BaCa2MgSi2O8 (P-3): theory against experiment

Lattice constant c
- expt.: 6.795 Å (diffraction)
- calculated, r²SCAN: 6.8 Å
- calculated, HSE06: 6.804 Å

Lattice constant a
- expt.: 5.427 Å (powder, X-ray and neutron Rietveld)
- calculated, HSE06: 5.432 Å
- calculated, r²SCAN: 5.425 Å

Volume
- expt.: 12.38 Å³/atom (diffraction)
- calculated, CAM-B3LYP: 12.43 Å³/atom
- calculated, rigid-ion Morse (force field): 12.67 Å³/atom
- calculated, HSE06: 12.42 Å³/atom
- calculated, r²SCAN: 12.38 Å³/atom
- calculated, SevenNet-l3i5 (machine-learned potential): 12.82 Å³/atom
- calculated, r²SCAN+rVV10: 12.25 Å³/atom
- calculated, MACE-MPA-0 (machine-learned potential): 12.85 Å³/atom
- calculated, LDA: 11.89 Å³/atom
- calculated, BLYP: 13.15 Å³/atom
- calculated, optPBE-vdW: 12.74 Å³/atom
- calculated, PBEsol: 12.28 Å³/atom